Computed values

| crystal | space group | measured | functional | volume [Å³ per atom] |
|---|---|---|---|---|
| intermetallic Au<sub>3</sub>Cu | P4/mmm | Au3Cu (Pm-3m): volume 15.58 Å³/atom (diffraction) | TPSS | 16.0 |
| intermetallic Sr<sub>2</sub>Zn<sub>3</sub>HgAl<sub>4</sub> | Amm2 | - | PET-OMAD-S (machine-learned potential) | 20.6 |